Computed values

Crystal, Space group, Case, Method, Result, lab value
Li2SiZn, "P63/mmc, No. 194", -, GGA-PBEsol, V/N 15.3 A^3/atom, Li2SiZn (P-3m1): volume = 16.06 Å³/atom (diffraction)
Bi2F8Ni, -, "neutral vacancy on the F sublattice (next to 2 Ni) in a sheet, 33-atom cell", GGA-PBEsol, E_vac − E_VBM 5.07 eV, -